First-principles data

BaSeI (space group Immm), on the lattice of BaTeI
functional: GW (G0W0 from HSE06)
calculated min. direct gap: 4.198 eV

BiZnAsO (space group R-3m)
functional: HSE06 hybrid DFT
calculated min. direct gap: 1.435 eV
hole effective mass (harmonic mean over directions): 0.678 m₀

R-Nb2O5 (space group C2/m), -1% uniaxial strain along [001]
functional: r2SCAN meta-GGA
calculated min. direct gap: 3.309 eV
measured: unstrained Nb2O5 (orthorhombic T-phase, Pbam): band gap = 3.42 eV (powder, UV-vis spectroscopy)

Sr4SnTe5 (space group R-3m, #166)
functional: HSE06 hybrid DFT
calculated min. direct gap: 2.011 eV

Mg2KInS4 (space group I-42m, #121)
functional: HISS
calculated min. direct gap: 3.916 eV

Ba2SrZnS4 (space group Cmmm, #65)
functional: evGW0@r2SCAN
calculated min. direct gap: 2.723 eV

Cs2Pd3Se4 (space group Fmmm)
functional: HSE06 hybrid DFT
calculated min. direct gap: 2.214 eV

ordered SnS1.5Te0.5 (space group Pm, #6)
functional: HSE06+D3(BJ)
calculated min. direct gap: 0.668 eV